Calculated properties

Task: estimate the DFT-LDA result for BaPbZr2O6 (space group P4/mmm) (+1% biaxial strain in the (001) plane, other dimensions held).
Answer: strain energy 3.803 meV atom⁻¹ and average in-plane stress (σxx + σyy)/2 (tensile > 0) 4.120 GPa

Task: estimate the r²SCAN+D3(BJ) result for PF5 (space group P63/mmc) (remark: doubtful).
Answer: volume per atom 12.4 Å³ per atom

Q: What does DFT (PBEsol) give for monoclinic AgCo₂Pd (space group P2/m) (-0.5% axial strain in the [001] direction)?
A: The net spin moment is 0.94 μB/atom.

Q: What does DFT (PBE) give for tetragonal BaNi₂PbSi (space group I4mm) (at the lattice parameters of BaNi₂GeSi)?
A: The calculated band gap Eg is 0.00 eV.

Q: What does PBE+D3(BJ) give for trigonal PtSSe₃V (space group P3m1)?
A: The volume per atom is 19.4 Å³ per atom.

Q: What does DFT (PBE) give for rhombohedral BaTiO3 (space group R3m) (-2% uniaxial strain along [0001])?
A: The calculated band gap Eg is 2.42 eV.
In experiments on unstrained BaTiO3 (tetragonal, P4mm), the band gap is 3.3 eV.

Task: estimate the MS2 result for monoclinic C₆MoSi₂Ti₃ (space group C2).
Answer: electronic density of states near the Fermi level (within about 0.4 eV) 0.429 states/eV per atom

Q: What does BKS (force field) give for low quartz (silicon(IV) oxide) (-2% axial strain in the [0001] direction)?
A: The volume per atom is 12.6 Å³ per atom.
In experiments on unstrained SiO2 (P3121), the volume is 12.58 Å³/atom (diffraction).

Q: What does PET-OMat-S (machine-learned potential) give for rhombohedral Cu₄LaPd (space group R3m)?
A: The incompressibility is 96 GPa.

Task: estimate the PW91 result for orthorhombic AlO₂Se₂V (space group Cmmm).
Answer: electronic density of states near the Fermi level (within about 0.2 eV) 0.598 states/eV per atom, spin polarization near EF 67.15 % and max. atomic spin moment ms 1.463 μB

Q: What does r2SCAN meta-GGA give for tetragonal MoNbRu₆ (space group P4/mmm)?
A: The volume per atom is 14.3 Å³ per atom.

Q: What does PBE+U give for Sr2HfSnO6 (space group I4/m)?
A: The calculated smallest direct gap is 3.622 eV.

Task: estimate the PET-OMat-S (machine-learned potential) result for rhombohedral Co₃PdSi₄ (space group R3).
Answer: second-order elastic constant C44 77.16 GPa, Poisson's ratio (Hill) 0.318, longitudinal wave velocity of the polycrystalline aggregate 6.635 km/s, polycrystalline transverse sound velocity 3.426 km/s and Debye temperature derived from elastic moduli 503.2 K

Task: estimate the DFT (PBE) result for NiAs-type manganese monoselenide (biaxially strained by +3% in the (0001) plane).
Answer: strain along the (0001) plane normal -2.116 %

Q: What does PET-OMAD-S (machine-learned potential) give for tetragonal SiTa (space group I-4m2)?
A: The E_form is 0.09 eV per atom.

Task: estimate the GW (G0W0@PBEsol) result for cubic lanthanum scandium oxide.
Answer: calculated band gap Eg 3.96 eV
As measured, LaScO3 (Pnma) has a band gap of 6.0 eV (onset of optical conductivity).

Task: estimate the HSEsol result for Rb2Li2AsBr (space group R3m) (on the lattice of K2Li2AsBr).
Answer: calculated band gap Eg 0.73 eV

Q: What does DFT (PBEsol) give for tetragonal Ca₂CoMnO₆ (space group P4/mmm)?
A: The electronic density of states near the Fermi level (within about 0.2 eV) is 0.555 states/eV per atom, the spin polarization near EF is 10.47 % and the max. atomic spin moment ms is 2.405 μB.

Q: What does r2SCAN meta-GGA give for ZrSn3S6Te2 (space group Cm)?
A: The calculated band gap Eg is 0.00 eV.

Q: What does r2SCAN meta-GGA give for orthorhombic HfN₈Nb₇ (space group Cmmm)?
A: The electronic density of states near the Fermi level (within about 0.4 eV) is 0.416 states/eV per atom.

Q: What does DFT (PBEsol) give for monoclinic GeSSe (space group Pc)?
A: The direction-averaged hole mass mh (harmonic mean) is 0.500 m_e and the energy relative to the I212121 ordering is 0.664 meV atom⁻¹.

Task: estimate the r²SCAN+D3(BJ)-ATM result for rhombohedral ordered ScIn₀.₅Al₀.₅O₃ (space group R3).
Answer: calculated band gap Eg 4.53 eV

Q: What does LAK give for trigonal GaGe₂SbTe₅ (space group P3m1)?
A: The electronic density of states near the Fermi level (within about 0.2 eV) is 0.271 states/eV per atom.

Task: estimate the r2SCAN meta-GGA result for Ta8CN7 (space group Pm) (+3% uniaxial strain along [100], other dimensions held).
Answer: mean nearest-neighbour (NN) spacing 2.070 Å, shortest center-to-vertex distance in the N coordination polyhedron 2.031 Å and maximum first-shell N–neighbour separation r_max 2.164 Å

Task: estimate the DFT (PBE) result for cubic spinel cadmium indium oxide (+0.5% axial strain in the [110] direction).
Answer: density 6.627 g/cm³, mean nearest-neighbour (NN) spacing 2.218 Å, shortest center-to-vertex distance in the Cd coordination polyhedron 2.234 Å, maximum first-shell Cd–neighbour separation r_max 2.237 Å and average lateral strain -0.168 %
Measurements on unstrained CdIn2O4 (spinel, Fd-3m) find a density of 6.92 g/cm³ (powder).

Q: What does DFT-LDA give for trigonal CGeSnTa (space group P3m1)?
A: The volume per atom is 18.2 Å³ per atom.

Task: estimate the DFT (PBE) result for tetragonal Al₂LaLuO₆ (space group P4/mmm).
Answer: electron effective mass 0.52 m_e

Q: What does SCAN give for SnC (space group P63/mmc)?
A: The volume per atom is 15.7 Å³ per atom.

Task: estimate the DFT (PBEsol) result for tetragonal O₇Pb₃Ru₂ (space group I4/mmm).
Answer: volume per atom 13.1 Å³ per atom

Q: What does PET-OMat-S (machine-learned potential) give for tetragonal Ba₂O₆SnTi (space group P4/mmm)?
A: The volume per atom is 13.9 Å³ per atom.

Task: estimate the PBE+D3(BJ) result for CdMgSSe (space group P3m1).
Answer: volume per atom 25.3 Å³ per atom

Task: estimate the PET-OMat-S (machine-learned potential) result for tetragonal ordered HfSn₀.₅Si₀.₅O₄ (space group I-4m2).
Answer: shear modulus (VRH average) 29.39 GPa, polycrystalline Young's modulus (Hill) 84.00 GPa, second-order elastic constant C11 212.0 GPa, second-order elastic constant C12 209.5 GPa, second-order elastic constant C13 134.5 GPa and second-order elastic constant C33 415.0 GPa